TiZr2TaN4 [Pmm2] was studied in r2SCAN, where its average volume per atom equals 11.0 Å³ per atom.
Within PBEsol, ZnLiHf [P-6m2] is found to have an average volume per atom of 16.3 Å³ per atom.
SnHg2GeP4 [I-4] was studied in PET-OMat-S (machine-learned potential), where its average volume per atom equals 24.8 Å³ per atom.
V2Zn3CaO8 [R-3m] was studied in SOGGA, where its average volume per atom equals 11.1 Å³ per atom.
Within HSE06, ZnCdCs2F6 [Fm-3m] is found to have an average volume per atom of 16.7 Å³ per atom.
Al3CoTa2 [R-3m] was studied in LDA, where its average volume per atom equals 14.1 Å³ per atom.
Within r2SCAN, HgPbS2 [P-4m2] is found to have an average volume per atom of 30.6 Å³ per atom.
Within r²SCAN+D3(BJ), NbVO5 [P4/nmm] is found to have an average volume per atom of 13.3 Å³ per atom.
Within PBEsol, 9R Cu is found to have an average volume per atom of 11.3 Å³ per atom. As measured, Cu (Fm-3m) has a volume of 11.81 Å³/atom (diffraction).
Within PBEsol, ordered YCl1.5I1.5 [P-6] is found to have an average volume per atom of 29.7 Å³ per atom.
Within PBEsol, Li2KF3 [Immm] (+1.6% isotropic strain within the (010) plane) is found to have an average volume per atom of 11.7 Å³ per atom.
Within HISS, BaGa3Al [I4mm] is found to have an average volume per atom of 22.5 Å³ per atom.
Within HSE06, WNb4 [R-3m] is found to have an average volume per atom of 17.3 Å³ per atom.
PtSn2SSe5 [P3m1] (at 6 gigapascals) was studied in rVV10, where its average volume per atom equals 22.0 Å³ per atom.
Within r2SCAN, IrCsTe2 [P-3m1] is found to have an average volume per atom of 31.2 Å³ per atom.
Within LDA, Rh10ScZr [C2/m] (-2.25% strain applied along the [100] axis) is found to have an average volume per atom of 14.0 Å³ per atom.